Simulation summary

Formula & Space group & System & experimental value & Method & Result \\
\hline
VPbO2 & R-3m & - & - & DFT-HSE06 & density of states within about 0.2 eV of the Fermi energy 0.105 states/eV per atom; spin polarization ratio near the Fermi energy 23.25 %; maximum spin magnetic moment on a single atom 1.700 Bohr magnetons \\
3R-AlCuO2 & - & uniaxial [0001] strain of +2% & unstrained AlCuO2 (R-3m): volume = 10.04 Å³/atom (diffraction) & LAK & cell volume per atom 10.3 Å3/atom \\
monoclinic Pd3PtGe4 & Pm & - & - & PET-MAD-S 1.6 (machine-learned potential) & K0 123 GPa \\
tetragonal Ga2Al4IrCe & P4/mmm & - & - & DFT-PBEsol & density of states within about 0.2 eV of the Fermi energy 0.904 states/eV per atom \\
monoclinic Ga2Cu2SiGeSe8 & C2 & - & - & DFT-r2SCAN & calculated lowest direct bandgap 1.386 eV \\
hexagonal GdCsO2 & P6_3/mmc & biaxial ε∥ = +4.5%, (0001) plane & - & DFT-PBEsol & cell volume per atom 19.8 Å3/atom \\
Sn9Ge3Si8 & C2 & +1% uniaxial strain along [001] & - & DFT-r2SCAN & strain energy 0.646 meV/atom; uniaxial normal stress (compression negative) 0.812 GPa \\
Y4ScP5 & I4/m & - & - & DFT-PBEsol & formation enthalpy -1.63 eV atom⁻¹ \\